Calculated properties

## InGaN2 (space group P-4m2), +3.6% shear strain between [110] and [001]
GW (G0W0@PBE) results
calculated band gap: 0.85 eV
experiment: In0.5Ga0.5N (alloy, wurtzite, P63mc): band gap = 1.75 eV (film, 295 K, optical absorption)

## AuCuO4F2, two-dimensional (2D) nanosheet
DFT (PBEsol) results
calculated band gap: 1.15 eV

## Zr2TiSnS8 (space group P2/m), +0.75% uniaxial strain along [100]
PBE+D3(BJ) results
calculated band gap: 0.00 eV

## InGaS2, two-dimensional (2D) nanosheet, +0.5% biaxial strain in its plane
HSE06 hybrid DFT results
calculated band gap: 2.98 eV

## In4GaBi5 (space group R3m), +1.5% biaxial strain in the (0001) plane
PBE+D3(BJ) results
calculated band gap: 0.00 eV

## Pb2TaTiO6 (space group Fm-3m)
DFT (PBEsol) results
calculated band gap: 0.00 eV

## Hg6S5Se (space group P3m1)
r2SCAN0 results
calculated band gap: 0.82 eV

## NaLiNb2O6 (space group R3), -3% uniaxial strain along [0001]
r2SCAN meta-GGA results
calculated band gap: 3.56 eV

## Hf3TiO8 (space group P2/m), at 6 GPa
DFT (PBEsol) results
calculated band gap: 2.41 eV

## YAl2 (space group Fd-3m)
PW91 results
calculated band gap: 0.00 eV
experiment: band gap = 0 eV (a metal, no gap)

## M'-type YTaO4
DFT (PBEsol) results
calculated band gap: 3.94 eV
experiment: band gap = 5.1 eV (powder, absorption edge and luminescence excitation)

## TiMo3S8 (space group P-6m2), -3% biaxial strain in the (0001) plane, other dimensions held
GFN1-xTB (tight binding) results
remark: doubtful: it relaxed to a cell whose proportions differ from the given one's by over 8%
calculated band gap: 0.27 eV